c-BN, -0.5% isotropic strain within the (001) plane; non-SCC DFTB (tight binding); average volume per atom: 6.3 Å³ per atom; vs lab value: unstrained BN (F-43m): volume 5.91 Å³/atom (diffraction)